DFT results

ZrCu in P4/nmm | r2SCAN | cell volume per atom: 17 Å³ per atom
antifluorite Rb<sub>2</sub>Se in Fm-3m, cubic, +2.4% isotropic strain within the (001) plane | r2SCAN | cell volume per atom: 45 Å³ per atom; vs measured: unstrained Rb2Se (Fm-3m): volume = 42.97 Å³/atom (diffraction)
Hf3TiN4 in Pm-3m | PBE | D(E) averaged from about 0.2 eV below to about 0.2 eV above E<sub>F</sub>: 0.364 states/eV per atom
SbIn in Pm-3m, on the lattice of RhIn | PBE | D(E) averaged from about 0.2 eV below to about 0.2 eV above E<sub>F</sub>: 0.402 states/eV per atom | Fermi velocity averaged over the Fermi surface: 16.25 10⁵ m/s | directionally averaged bare plasma frequency: 14.21 eV | direction-averaged ρλ: 4.447 10⁻¹⁶ Ω m²